Simulation summary

When Mg3Sc4Rh (#123) is calculated with BEEF-vdW (remark: doubtful), the net magnetic moment μ is 0.00 μB per atom.

We ran DFT-r2SCAN on Hf2CuAl (#47) and found that its E_form is -0.20 eV per atom.

We ran PET-OMAD-S (machine-learned potential) on Ag2ZnCl4 (#82) and found that its GH is 5.25 GPa, its VRH Young's modulus is 13.92 GPa, its elastic stiffness constant C11 is 21.31 GPa, its elastic stiffness constant C12 is 16.13 GPa, its elastic stiffness constant C13 is 9.49 GPa and its elastic stiffness constant C33 is 13.73 GPa.

When cubic CsYbCl3 (+1.6% uniaxial strain along [110]) is calculated with DFT-PBEsol, the ε(0) is 9.6.

When Au3Ag (#25) is calculated with r²SCAN-L, the volume is 18.0 Å3/atom.

We ran DFT-PBEsol on BaSrAl4S4Se4 (C222) (at 6 GPa) and found that its volume is 22.4 Å3/atom.

We ran PET-MAD-S 1.6 (machine-learned potential) on Ag4AuSn (#5) (-3.6% uniaxial strain along [001], other dimensions held) and found that its lowest Γ-point phonon frequency excluding acoustic modes (imaginary reported as negative) is 65.14 cm^-1.

We ran DFT-PBEsol on Th3P4-type titanium(IV) nitride (#220) and found that its E_form is -1.44 eV per atom.

When CsTlTiF6 (#149) (on the lattice of CsTlZrF6) is calculated with rSCAN, the calculated energy band gap is 4.56 eV.

When Co3IrGeSi3 (#146) is calculated with N12, the E_form is -0.75 eV per atom.

We ran PET-MAD-S 1.6 (machine-learned potential) on CaLaNi2Si4 (#38) (at 4 GPa) and found that its lowest Γ-point phonon frequency excluding acoustic modes (imaginary reported as negative) is 89.89 cm^-1.

When hexagonal lithium iodate (at 5 GPa) is calculated with RS-DDH, the calculated minimum direct energy gap is 5.642 eV.

We ran MACE-MPA-0 (machine-learned potential) on PtNiGeSi (#31) and found that its GH is 54.06 GPa, its VRH Young's modulus is 144.2 GPa, its VRH Poisson's ratio is 0.334, its longitudinal wave speed cL in a polycrystal is 4.640 km/s, its polycrystalline shear wave velocity is 2.318 km/s and its Debye characteristic temperature from elastic data is 316.6 K.

We ran DFT-PBEsol on Co6ZnGaPb4 (#191) and found that its elastic stiffness constant C13 is 72.16 GPa, its elastic stiffness constant C33 is 194.7 GPa, its elastic stiffness constant C44 is 51.66 GPa, its maximum local spin moment is 0.877 μB and its VRH Poisson's ratio is 0.394.

When CuAg3Si2Se6 (P1) is calculated with DFT-HSE06 (remark: without LO-TO splitting), the highest Γ-point phonon frequency is 462 cm^-1.

When ordered SrRu2Si1.5Ge0.5 (#38) is calculated with vdW-DF2, the E_form is -0.57 eV per atom.

When W2SnS3Se3 (#8) is calculated with r²SCAN+D3(BJ) (remark: doubtful), the CBM effective mass is 0.51 m_e.

Experimentally, unstrained Ta2Se (P4/nmm) has a volume of 18.67 Å³/atom (diffraction). We ran vdW-DF on Ta2Se (#129) (+2% biaxial strain in the (001) plane) and found that its volume is 21.3 Å3/atom.

When Ta3AlC2 MAX phase (at 8 GPa) is calculated with DFT-r2SCAN (remark: without LO-TO splitting), the highest Γ-point phonon frequency is 726 cm^-1.

When RbK2ReO4 (#82) is calculated with DFT-HSE06, the calculated minimum direct energy gap is 3.464 eV.

We ran DFT-r2SCAN on B2 PdAl (Pm-3m) (+3.38% shear strain between [110] and [001]) and found that its mean nearest-neighbour (NN) spacing is 2.601 Å, its minimum distance from Pd to its nearest neighbors is 2.601 Å and its distance from Pd to its farthest first-shell neighbor is 2.685 Å.

We ran DFT-PBEsol on MgAg2SiS4 (#121) (at 4 GPa) (remark: without LO-TO splitting) and found that its highest Γ-point phonon frequency is 523 cm^-1.

We ran HISS on Cs2GeCl5Br (#107) (+1.6% uniaxial strain along [110], other dimensions held) (remark: without LO-TO splitting) and found that its highest Γ-point phonon frequency is 320 cm^-1.

We ran DFT-PBEsol on TiRu2NiAl2 (Cmmm) and found that its Debye characteristic temperature from elastic data is 544.0 K.

We ran rev-vdW-DF2 on Nb8In (#69) and found that its D(E) averaged from about 0.2 eV below to about 0.2 eV above EF is 0.977 states/eV per atom.

We ran DFT-r2SCAN on LuBiO3 (#148) (at 6 GPa) and found that its volumetric strain is -5.822 %.

When Ni3Cu2 (#166) (at 8 GPa) is calculated with DFT-r2SCAN (remark: without LO-TO splitting), the highest Γ-point phonon frequency is 303 cm^-1.

We ran DFT-HSE06 on TaVRu2 (P4/mmm) (on the lattice of ZrVRu2) and found that its D(E) averaged from about 0.2 eV below to about 0.2 eV above EF is 0.444 states/eV per atom, its spin polarization near EF is 68.49 % and its maximum local spin moment is 1.881 μB.

We ran optB88-vdW on Nb7Au (P4/mmm) and found that its calculated energy band gap is 0.00 eV.

When SrMgCu2Ag2 (#164) is calculated with r²SCAN-L, the E_form is -0.08 eV per atom.

We ran optB86b-vdW on HfNiCuIn (#216) (-1% biaxial strain in the (001) plane) and found that its D(E) averaged from about 0.2 eV below to about 0.2 eV above EF is 0.427 states/eV per atom, its mean Fermi speed is 4.358 10⁵ m/s, its ΔE vs. the undeformed cell is 1.141 meV/atom and its mean in-plane stress σ∥ (positive = tensile) is -1.344 GPa.

We ran PET-OMAD-S (machine-learned potential) on Pb4SnS5 (#139) and found that its E_form is -0.53 eV per atom.